DFT results

CdSn2S3 (I4/mmm), I4/mmm order / r2SCAN+rVV10 / cell volume per atom: 23.2 A^3/atom
A15 triniobium aluminide (#223), P = 3 GPa / PET-OMAD-S (machine-learned potential) / cell volume per atom: 16.7 A^3/atom
C8H10 (Pbca) / PET-OMat-S+D3(BJ) (machine-learned potential) / cell volume per atom: 9.4 A^3/atom [measured: volume = 9.77 Å³/atom (150 K, diffraction)]
Ge2S3H2 (#148), biaxially strained by +0.75% in the (0001) plane / HSE06+D3 / cell volume per atom: 21.9 A^3/atom
MnPd4 (P-1) / r²SCAN / cell volume per atom: 15.0 A^3/atom
Ru2CoAgAl6 (Amm2) / HSE06 / cell volume per atom: 13.7 A^3/atom
Hg3Zn5S6Te2 (#156), uniaxial strain ε = -0.5% along [0001] / HSE06 / cell volume per atom: 24.3 A^3/atom
MnCo2Pt8 (#12) / GGA-PBEsol / cell volume per atom: 14.1 A^3/atom
TcPt3O6 (#65) / r2SCAN+SOC / cell volume per atom: 11.3 A^3/atom
Ba2Lu2O5 (#123) / HISS+SOC / cell volume per atom: 17.1 A^3/atom
NbIrCuAl (P-43m) / PET-OMAD-S (machine-learned potential) / cell volume per atom: 14.5 A^3/atom
La2CdPtO6 (#148), uniaxial strain ε = +1.2% along [1-100] / GGA-PBEsol / cell volume per atom: 13.6 A^3/atom
VWCN (#156), uniaxial strain ε = -1.6% along [1-100] / r²SCAN / cell volume per atom: 9.6 A^3/atom
ordered Rb0.5Li1.5S (#12), biaxially strained by +1.5% in the (100) plane / GGA-PBEsol / cell volume per atom: 20.7 A^3/atom
Cd4SSe2Te (#38), P = 2 GPa / GGA-PBEsol / cell volume per atom: 27.8 A^3/atom
Sc4Ag2CuAl (#166) / HSE06 / cell volume per atom: 19.4 A^3/atom